First-principles data

According to DD-r²SCANH with spin-orbit coupling, CaIF [P4/nmm] has a calculated VBM–CBM gap of 6.32 eV.
At the DFT (r2SCAN) level, CuCd3 [P63/mmc] shows a calculated VBM–CBM gap of 0.00 eV.
According to hybrid DFT (HSE06), WMoO6 [P-1] has a calculated VBM–CBM gap of 2.89 eV.
At the hybrid DFT (HSE06) level, Be9Te6Se2Br2 [Pmm2] shows a calculated VBM–CBM gap of 2.53 eV.
At the hybrid DFT (HSE06) level, RaBaO2 [P4/mmm] shows a calculated VBM–CBM gap of 3.06 eV.
At the DFT (r2SCAN) level, Re3Ga2 [P-3m1] shows a calculated VBM–CBM gap of 0.00 eV.
At the hybrid DFT (HSE06) level, TiSn2O4 [P42/mbc] shows a calculated VBM–CBM gap of 1.95 eV. Measurements on TiSn2O4 (P42/mbc) find an optical gap of 1.5 eV (roughly, the onset of the photovoltage, at an unstated temperature, by surface photovoltage spectroscopy, on a powder).
According to hybrid DFT (HSE06), BiCd2GaO6 [R3] has a calculated VBM–CBM gap of 1.38 eV.
According to HSE06+D3, ThCdAsN [R-3m] has a calculated VBM–CBM gap of 1.14 eV.
According to GW (G₀W₀@r²SCAN), Na2HfO3 [C2/m] has a calculated VBM–CBM gap of 7.33 eV.
At the hybrid DFT (HSE06) level, PbLaCuS3 [Pnma] shows a calculated VBM–CBM gap of 2.30 eV. When PbLaCuS3 (orthorhombic) is measured, the band gap is 1.5 eV (approximate).
According to DFT (r2SCAN), LiPd2Pb [Fm-3m] has a calculated VBM–CBM gap of 0.00 eV.